DFT results

stishovite (O2Si) (P42/mnm)
functional: mBJ
calculated bandgap energy: 7.11 eV
experiment: optical gap = 8.75 eV (single crystal, 290 K, optical absorption threshold)

SiSn (Pmma), (1 0 0) slab, hydrogen-terminated film, 12.4 Å thick
functional: HSE
calculated bandgap energy: 1.39 eV

Ag2CuSn (P21/m)
functional: PW91
calculated bandgap energy: 0.00 eV

Ga2NP (R3m), (11-20) slab, film thickness 5.3 Å
functional: GGA-PBEsol
calculated bandgap energy: 0.69 eV

Al2SeTe, 2D sheet
functional: HSE06+D3(BJ)
calculated bandgap energy: 2.18 eV

Al2As2InP (I-4m2), (1 0 0) slab, film thickness 10.1 Å
functional: HSE06@PBE
calculated bandgap energy: 1.27 eV

BaLiTeF (P4/nmm), (100) surface, 4.5 Å film
functional: PBE0@PBE
calculated bandgap energy: 3.65 eV

zinc-blende CdS (F-43m)
functional: vdW-DF-cx
calculated bandgap energy: 0.90 eV
experiment: band gap = 2.42 eV (sphalerite, 298 K)

In2PAs, (11-20) film, about 10 Å thick ({110} on the underlying cubic axes)
functional: RPBE
calculated bandgap energy: 0.00 eV

testibiopalladite (PdSbTe), (0 0 1) slab, film thickness 10.0 Å
functional: r²SCAN
calculated bandgap energy: 0.00 eV
experiment: bulk PdSbTe (cobaltite type): band gap = 0 eV (a metal, no gap)

FePt2Ni2 (R-3m), (10-11) surface, 4.6 Å film
functional: GGA-PBEsol
calculated bandgap energy: 0.00 eV

AgBr3Li2 (C2/m)
functional: PBE+D3(BJ)
calculated bandgap energy: 2.55 eV

SnGeSeTe (R3m)
functional: HSE06@PBE
calculated bandgap energy: 0.26 eV

Pb3Se2Te (I4/mmm), (1 1 0) slab, film thickness 6.2 Å
functional: GLLB-SC
calculated bandgap energy: 1.81 eV

CuLiO (I4/mmm)
functional: GGA-PBEsol
calculated bandgap energy: 1.42 eV

Hf2S5Se3Sn2 (Cm), 2D sheet, 1 ML
functional: PBE+D3(BJ)
remark: doubtful: the gap is so narrow that the bands may be crossed or inverted
calculated bandgap energy: 0.14 eV

WCTe (Cmc21)
functional: PBE+D3(BJ)
calculated bandgap energy: 0.00 eV

Mo3SeS5, sheet
functional: GFN1-xTB (tight binding)
calculated bandgap energy: 1.27 eV

GeNiPtSi (P21/m), (0 1 0) slab, film thickness 7.1 Å
functional: r²SCAN+rVV10
calculated bandgap energy: 0.00 eV

GaAl3O6 (R-3), (11-20) surface, 9.8 Å film
functional: r²SCAN+D3(BJ)
calculated bandgap energy: 4.28 eV
experiment: GaAl3O6 (alloy, R-3c): band gap = 7.88 eV (film, XPS energy-loss onset)

face-centered cubic Au, (1 1 1) slab, film thickness 4.7 Å
functional: PBE+SOC
calculated bandgap energy: 0.00 eV
experiment: bulk Au (Fm-3m): band gap = 0 eV (a metal, no gap)

α-INTi, 2D sheet, 1 ML
functional: SCAN
remark: doubtful: so small a gap may close between the k-points
calculated bandgap energy: 0.07 eV

TiGeSi (P21/c), (010) surface, 7.3 Å film
functional: r²SCAN
calculated bandgap energy: 0.00 eV

C2MoN2Ti6W (C2)
functional: GGA-PBE
calculated bandgap energy: 0.00 eV